DFT results

[hybrid DFT (HSE06)] BaSe2 [I4/mcm]: theoretical least direct gap = 2.35 eV
[hybrid DFT (HSE06)] WMoO₆ [No. 4]: theoretical least direct gap = 3.17 eV, theoretical band gap with spin-orbit coupling = 3.09 eV
[hybrid DFT (HSE06)] half-Heusler ZrIrSb: theoretical least direct gap = 2.59 eV, theoretical band gap with spin-orbit coupling = 1.92 eV, density = 10.76 g/cm³, energy above competing phases = -372 meV/atom [measured: smallest direct gap 1.9 eV (powder, diffuse reflectance), optical gap 1.9 eV (diffuse reflectance)]
[hybrid DFT (HSE06)] Ba₄La₆Si₆O₂₅ [No. 6]: theoretical least direct gap = 4.33 eV
[hybrid DFT (HSE06)] Si6O5(PO4)5 [P1]: theoretical least direct gap = 0.95 eV
[hybrid DFT (HSE06)] MgHfN₂ [No. 166]: theoretical least direct gap = 3.46 eV
[hybrid DFT (HSE06)] ZnGaGeN3 [Cc]: theoretical least direct gap = 3.24 eV, theoretical band gap with spin-orbit coupling = 3.24 eV [measured: ZnGaGeN3 (alloy, P63mc): band gap 3.03 eV (diffuse reflectance)]
[hybrid DFT (HSE06)] SrCaBe(SO4)F4 [I-4m2]: theoretical least direct gap = 8.26 eV
[hybrid DFT (HSE06)] MgZn₃O₄ [No. 8]: theoretical least direct gap = 3.08 eV [measured: MgZn3O4 (alloy, P63mc): band gap 3.83 eV (film, optical absorption)]
[HSE06+D3] GaTe [R3m]: theoretical least direct gap = 1.33 eV, theoretical band gap with spin-orbit coupling = 0.54 eV, density = 5.71 g/cm³, energy above competing phases = 6 meV/atom [measured: GaTe (P63/mmc): smallest direct gap 1.45 eV (film, optical transmission); GaTe (layered, C2/m): band gap 1.66 eV (300 K); GaTe (monoclinic, C2/m): density 5.44 g/cm³]
[hybrid DFT (HSE06)] CsRb₂Mg₂Cl₇ [No. 139]: theoretical least direct gap = 6.33 eV
[hybrid DFT (HSE06)] Ba₂WO₃F₄ [No. 9]: theoretical least direct gap = 5.34 eV